Computed values

* C12H12Br4CuN2 (space group P-1), -0.8% (100) biaxial strain: HSE06+D3(BJ) atomic volume 12.0 A^3/atom [experimental value: unstrained C12H12Br4CuN2 (P-1): volume = 12.62 Å³/atom (120 K, diffraction)]
* Ca2CoZnO2S2 (space group P3m1): DFT (PBEsol) atomic volume 16.4 A^3/atom
* In2Al3As4Sb (space group Imm2): r2SCAN meta-GGA atomic volume 26.2 A^3/atom
* NiRu3Co2 (space group Amm2), +1.5% (100) biaxial strain: DFT (PBEsol) atomic volume 12.1 A^3/atom
* CsRb2CoO4 (space group I-4m2): DFT (PBEsol) atomic volume 20.0 A^3/atom
* C10H2I2O2S2 (space group P2_1/c), under an applied pressure of 4.5 GPa: HSE06+D3(BJ) atomic volume 13.2 A^3/atom [experimental value: C10H2I2O2S2 (P21/c) at ambient pressure: volume = 16.37 Å³/atom (93 K, diffraction)]
* C6H5BrN2 (space group P-1): HSE06+D3 atomic volume 12.5 A^3/atom
* LiCoFeO3 (space group C2): DFT (PBEsol) (remark: doubtful: it relaxed to a cell whose proportions differ from the given one's by over 8%) atomic volume 8.5 A^3/atom
* C4H5BrN2O (space group P-1), -2% (001) biaxial strain: PET-MAD-S 1.6+D3(BJ) (machine-learned potential) atomic volume 10.6 A^3/atom [experimental value: unstrained C4H5BrN2O (P-1): volume = 11.53 Å³/atom (293 K, diffraction)]
* SrYMg4Pt2 (space group Amm2), +2% uniaxial strain along [100]: MACE-MPA-0 (machine-learned potential) atomic volume 23.4 A^3/atom
* Pd2Co3Ni2 (space group R3m): EAM (force field) atomic volume 12.4 A^3/atom
* Ca5Cd (space group C2/m): PET-OMat-S (machine-learned potential) atomic volume 37.8 A^3/atom
* Ag3Mn3VTe8 (space group R-3m): PET-OMat-S (machine-learned potential) atomic volume 25.6 A^3/atom
* SnGe3Se3Te (space group Amm2): HSE06 hybrid DFT atomic volume 25.0 A^3/atom
* 8H-carborundum (space group P6_3mc): PET-OMAD-S+D3(BJ) (machine-learned potential) atomic volume 10.2 A^3/atom [experimental value: volume = 10.34 Å³/atom (8-layer polytype, diffraction)]
* PdHBr6 (space group C2/m): r²SCAN+D3(BJ) atomic volume 26.0 A^3/atom